Calculated properties

PBEsol gives In3Al2P3Sb2 (Imm2) (+0.5% uniaxial strain along [100]) a volume of 26.7 Å³ per atom. HSE06+D3 predicts that C6Al2Cl10N2S4 (P-1) (pressure: 4.5 GPa) has a volume of 18.2 Å³ per atom. In experiments on C6Al2Cl10N2S4 (P-1) at ambient pressure, the volume is 22.63 Å³/atom (293 K, diffraction). r²SCAN gives BiAlBa6Sb (P-6) a volume of 43.8 Å³ per atom. PBEsol gives SnNb7 (I4/mmm) a volume of 18.0 Å³ per atom. GAM predicts that TiNb2Sr3O9 (P-3m1) has a volume of 13.2 Å³ per atom. N12 gives Al2InSc2N5 (P-1) a volume of 10.2 Å³ per atom. PBEsol gives barium thioaluminate (I422) a volume of 24.8 Å³ per atom. r²SCAN predicts that Co6Mo7 (R-3m) (+3% uniaxial strain parallel to [1-100]) has a volume of 13.0 Å³ per atom. PBEsol predicts that AlLaSe2 (Cm) has a volume of 23.9 Å³ per atom. MS2 gives AuGeSb (F-43m) (+2% uniaxial strain along [110]) a volume of 22.8 Å³ per atom. LDA predicts that Ni3La2 (Cmce) (-1% uniaxial strain parallel to [001]) has a volume of 17.9 Å³ per atom. Experimentally, unstrained Ni3La2 (Cmce) has a volume of 19.68 Å³/atom (diffraction). B1WC predicts that SnSr3Se (Pm-3m) has a volume of 37.7 Å³ per atom.